Computed values

With LDA, we obtain for bcc iron (-2.4% uniaxial strain along [111], other dimensions held) a density of states within about 0.2 eV of the Fermi level of 0.985 states/eV per atom, a mean Fermi velocity of 4.311 10⁵ m/s, a spin polarisation near the Fermi level of 33.15 %, a largest spin moment on one atom of 1.981 μB, a magnetocrystalline anisotropy (positive for an easy axis) of -0.013 meV/atom and a magnetocrystalline anisotropy per volume (positive for an easy axis) of -0.199 MJ/m³. Experiment gives unstrained Fe (Im-3m) an ordered moment of 2.2 μB (for Fe, neutron scattering) and a magnetic anisotropy constant of 0.048 MJ/m³ (298 K). Calculations on Sr$_{2}$Ca$_{2}$AsBiO [I4mm, tetragonal] (+1.5% biaxial strain in the (110) plane) with r²SCAN (remark: doubtful) yield an extinction coefficient at 589 nm of 0.234. Calculations on Cd$_{2}$Si$_{2}$PAs$_{3}$ [Cm, monoclinic] (P1 order with 50% unlike pairs) with PET-OMat-S (machine-learned potential) yield a formation energy of -0.1 eV/atom. With LDA, we obtain for CaLi [Pm-3m, cubic] a density of states within about 0.2 eV of the Fermi level of 1.004 states/eV per atom and a mean Fermi velocity of 4.754 10⁵ m/s. With MACE-MPA-0 (machine-learned potential), we obtain for NaSr$_{3}$Ta$_{2}$O$_{9}$ [P-3m1, trigonal] a volume of 14 Å³/atom. Calculations on HoSb2O4I [P4/mmm] with PBEsol+SOC yield a net magnetic moment of 0.5 μB/atom. With MS2, we obtain for GeSi$_{5}$ [P2/c, monoclinic] a volume of 20 Å³/atom. With r²SCAN, we obtain for C6Ge3Si5 [R3m] a calculated band gap of 0.0 eV. With HSE06, we obtain for IrGa [P21/c] a formation energy of -0.5 eV/atom. In the lab, IrGa (Pm-3m) shows a formation enthalpy of -86.6 kJ/mol (give or take 0.019, by direct synthesis calorimetry). With r²SCAN, we obtain for ZnGaF5 [Immm] (-1.5% uniaxial strain along [100]) a mean electron effective mass of 0.45 m_e. Calculations on zinc silicate-II (at 5 GPa) with HSE06+BSE yield a refractive index at 589 nm with excitons of 1.852. Measurements on Zn2SiO4 (willemite, R-3) at ambient pressure find a refractive index of 1.691 (at 589 nm). With r²SCAN, we obtain for Sc$_{3}$Ni$_{2}$Ag [P4/mmm, tetragonal] (+2.4% biaxial strain in the (100) plane, other dimensions held) a density of states within about 0.2 eV of the Fermi level of 0.712 states/eV per atom, an energy relative to the unstrained cell of 12.55 meV/atom and a mean in-plane stress, positive in tension of 4.911 GPa.